First-principles data

Cs2SnCl3Br (I4mm) by r2SCAN (remark: doubtful) => lowest optical phonon at the zone centre (negative if imaginary) -74.69 cm⁻¹
monoclinic Ga2AgCuO4 (P2/m, monoclinic) by PET-OMAD-S (machine-learned potential) => bulk modulus 154 GPa
cubic PdYBa2O6 (Fm-3m, cubic) by PBEsol (remark: without LO-TO splitting) => top optical phonon 720 cm⁻¹
LaGaAl (P-6m2) by PET-OMat-S (machine-learned potential) => energy of formation -0.60 eV per atom
tetragonal Ga2InZr (I-4m2, tetragonal) by HSE06 (remark: without LO-TO splitting) => top optical phonon 222 cm⁻¹
Si-III, -0.8% (001) biaxial strain by PET-MAD-S 1.6 (machine-learned potential) => volume 18.1 Å³ per atom [lab value: unstrained Si (Ia-3): volume = 18.26 Å³/atom (diffraction)]
monoclinic AlGaNAs (Cc, monoclinic) by r2SCAN => mean electron mass 0.14 electron masses
YHfN2 (R-3m) by RPA@r²SCAN => energy of formation -1.90 eV per atom